First-principles data

Q: What does r2SCAN give for the Mn-Au compound Mn2Au5 in C2/m (non-spin-polarized)?
A: The volume is 16.1 Å³/atom.
Experiment gives Mn2Au5 (C2/m) a volume of 16.67 Å³/atom (diffraction).

Q: What does PBEsol give for CaNiOS in Cmc2_1?
A: The density of states within about 0.4 eV of the Fermi level is 0.865 states/eV per atom.

Task: estimate the PBEsol result for dimanganese phosphide in I4/mcm.
Answer: volume 10.6 Å³/atom
Experimentally, Mn2P (P-62m) has a volume of 12.26 Å³/atom (diffraction).

Q: What does HSE06 give for C4H7I2NTe2 in Cc (+3.6% uniaxial strain along [001])?
A: The volume is 19.6 Å³/atom.

Task: estimate the r2SCAN result for ordered MoVS1.5Te2.5 in P3m1.
Answer: computed band gap 0.00 eV

Q: What does r2SCAN give for the Zr-Ga-Cd compound Zr5GaCd2 in I4/mcm?
A: The volume is 21.5 Å³/atom.

Q: What does HSE06 give for ZrTaSi (zirconium tantalum silicide) in P-62m (remark: without LO-TO splitting)?
A: The highest zone-center phonon frequency is 461 cm-1.

Q: What does BEEF-vdW give for Pb2CdSnS4 (lead cadmium tin sulfide) in P4mm (biaxial ε∥ = +1.5%, (001) plane)?
A: The volume is 26.6 Å³/atom.